Calculations on KCN [Pmmn] (+2.25% shear strain between [001] and [100]) with r²SCAN yield a mean nearest-neighbour distance of 1.730 angstrom, a d_min(C–first shell) of 1.169 angstrom and a distance from C to its farthest first-shell neighbor of 1.169 angstrom. Calculations on FeB-type TiSi [Pnma] (+0.8% biaxial strain in the (100) plane) with GGA-PBEsol yield an electronic density of states near the Fermi level (within about 0.2 eV) of 0.301 states/eV per atom, an E_strained − E_unstrained of 1.733 meV atom⁻¹ and a mean biaxial stress (tension positive) of 2.348 GPa. Calculations on Mg₄Zn₃O₇ [I4/mmm] (-3% biaxial strain in the (001) plane) with GGA-PBEsol (remark: without LO-TO splitting) yield a maximum zone-center phonon frequency (no LO-TO splitting) of 611 cm⁻¹. Calculations on HfSn3O8 [P-4m2] (-1.5% uniaxial strain along [001]) with r²SCAN+rVV10 yield a calculated Eg^dir of 3.167 eV. Calculations on MgHf₃N₄ [Pm-3m] with GGA-PBEsol yield a wavenumber of the lowest-lying optical phonon at the Brillouin zone centre (negative if imaginary) of 140.0 cm⁻¹, an electron-phonon coupling strength λ of 0.443 and an electron MFP at room temperature of 9.756 nm. Calculations on WZrTi₂N₄ [Pmm2] with SevenNet-l3i5 (machine-learned potential) yield an E_f of -1.24 eV/atom. With rVV10, we obtain for Ti₄SnS₅Se₅ [P3m1] a calculated E_gap of 0.00 eV. Calculations on LiH [R3m] with rev-vdW-DF2 yield a calculated E_gap of 3.36 eV. Calculations on CsYS₂ [P6₃/mmc] with HSE (remark: doubtful: it includes the strain energy of another functional's geometry) yield an E_f of -2.03 eV/atom. Calculations on BiInO₂S [P4mm] with BEEF-vdW yield a G_VRH of 20.72 GPa, a Young's modulus (Voigt–Reuss–Hill average) of 57.16 GPa, a C11 of 134.5 GPa, a C12 of 76.22 GPa and a C13 of 45.08 GPa. Calculations on Cd3SSe2 [Cm] with HISS yield a volume of 27.3 A^3/atom. With MACE-MPA-0+D3(BJ) (machine-learned potential), we obtain for solid hydrogen peroxide (HO) [P41212] (at 8 GPa) (remark: without LO-TO splitting) a maximum zone-center phonon frequency (no LO-TO splitting) of 2962 cm⁻¹. With DFT-LDA, we obtain for GaAl₄N₂P₃ [I-4m2] (-0.8% biaxial strain in the (001) plane) a volume of 15.3 A^3/atom. With PET-OMat-S (machine-learned potential), we obtain for ScIrCoIn [F-43m] a polycrystalline longitudinal sound velocity of 4.735 km s⁻¹, a vt (polycrystal) of 2.444 km s⁻¹ and an elastic-constant Debye temperature TD of 322.4 K. Calculations on CrAl [Pm-3m] with PBEsol+DMFT (remark: not the ground state) yield a maximum long-time d-shell magnetic moment in the paramagnetic phase of 2.812 Bohr magnetons and a largest equal-time local magnetic moment of any d shell of 3.220 Bohr magnetons. With GGA-PBEsol, we obtain for BaSr₂CaSe₄ [P2/m] (-3% uniaxial strain along [100]) a wavenumber of the lowest-lying optical phonon at the Brillouin zone centre (negative if imaginary) of 59.81 cm⁻¹. Calculations on half-Heusler LaPtBi [F-43m] with r²SCAN yield a highest Γ-point phonon frequency of the simulation cell of 148.3 cm⁻¹. With DD-PBE0+SOC, we obtain for HgZn₃S₂Se₂ [Pm] (+1% uniaxial strain along [100]) a calculated E_gap of 1.71 eV. With r²SCAN, we obtain for Cs₂MnCl₅Br [I4mm] (remark: doubtful) a directionally averaged hole effective mass (harmonic mean) of 1.600 m_e. With GGA-PBEsol, we obtain for Y₃Pd₂Cu [P4/mmm] a volume of 20.6 A^3/atom. Calculations on BaLaF5 [C2/c] with r²SCAN yield a calculated E_gap of 7.49 eV. Calculations on CdO [Fm-3m] (+1.2% biaxial strain in the (001) plane) with HSE (remark: without LO-TO splitting) yield a maximum zone-center phonon frequency (no LO-TO splitting) of 285 cm⁻¹. In experiments on unstrained CdO (rocksalt, Fm-3m), the highest zone-centre phonon is 262 cm⁻¹ (infrared measurements). Calculations on Sc₂NbVO₇ [Cm] with r²SCAN (remark: doubtful) yield a CBM effective mass of 1.29 m_e. Calculations on GaBi₃Se₃Te₃ [Pm] with rVV10 (remark: doubtful: the gap is so narrow that the bands may be crossed or inverted) yield a calculated Eg^dir of 0.409 eV. With HSE, we obtain for Cs₃AuC₄N₄ [R3c] a calculated E_gap of 5.47 eV. With optB88-vdW, we obtain for Li₆S₂Se [I4/mmm] (remark: doubtful) a CBM effective mass of 0.40 m_e. With GGA-PBEsol, we obtain for CsKAgAs [Ama2] an incompressibility of 20 GPa. With GGA-PBEsol, we obtain for SnSi3 [Cm] (+3% biaxial strain in the (001) plane, other dimensions held) a wavenumber of the lowest-lying optical phonon at the Brillouin zone centre (negative if imaginary) of 60.46 cm⁻¹. With HSE, we obtain for CoIr₃Sb₄Te₄ [R3] (+1.2% biaxial strain in the (0001) plane) a lattice parameter along the a axis of 9.105 angstrom, a unit-cell parameter c of 10.96 angstrom, a theoretical density of 10.34 g/cm^3, a mean nearest-neighbour distance of 2.631 angstrom, a d_min(Te–first shell) of 2.616 angstrom and a distance from Te to its farthest first-shell neighbor of 2.815 angstrom. With SCAN+rVV10, we obtain for W₂B [I4/mcm] (+1.5% uniaxial strain along [100]) a calculated E_gap of 0.00 eV. In the lab, unstrained W2B (I4/mcm) shows a band gap of 0 eV (a metal, no gap). Calculations on Ga₃B₄P₇ [I-4m2] with r²SCAN+rVV10 yield a CBM effective mass of 0.34 m_e. Calculations on SrLaAgSeTe2 [Cmcm] with PET-OMat-S (machine-learned potential) yield an E_f of -1.38 eV/atom.